1. ScVCr2O6 in R3: DFT (LDA) highest spin moment of any atom 2.588 μB
2. GdVO4, (100) film, about 7 Å thick, with Se for the outermost O: DFT-PBEsol highest spin moment of any atom 6.851 μB
3. CsVS2O8 in P-3: DFT-r2SCAN highest spin moment of any atom 1.674 μB
4. RbFeMo2O8 in P-3: DFT-HSE06 (remark: not the ground state) highest spin moment of any atom 4.202 μB; vs lab value: ordered moment 3.9 μB (for Fe)
5. Mn3ReO6 in P21/c: TASK (remark: not the ground state; doubtful: the cells may be in different spin or electronic states, so their differences needn't come from the stated change) highest spin moment of any atom 4.569 μB; vs lab value: ordered moment 4.5 μB (for Mn, the largest, on the perovskite's A sites, at 10 K, by neutron diffraction, on a powder)
6. Ag2Cu2TeO6, slab cut parallel to the (010) plane, thickness ≈ 9 Å, indices referred to the ordered cell, Zn substituted for the outermost Cu: DFT-HSE06 highest spin moment of any atom 0.740 μB
7. BaY2O4 in Fd-3m, neutral yttrium self-interstitial (Y_i), 28-site supercell: DFT-r2SCAN highest spin moment of any atom 0.085 μB
8. geikielite (MgTiO3) in R-3, tungsten-for-titanium substitution (WTi), 1 in every 8 substituted: DFT-r2SCAN (remark: doubtful: differences from other cells or methods may come from unequal k-meshes, smearings or other settings) highest spin moment of any atom 0.748 μB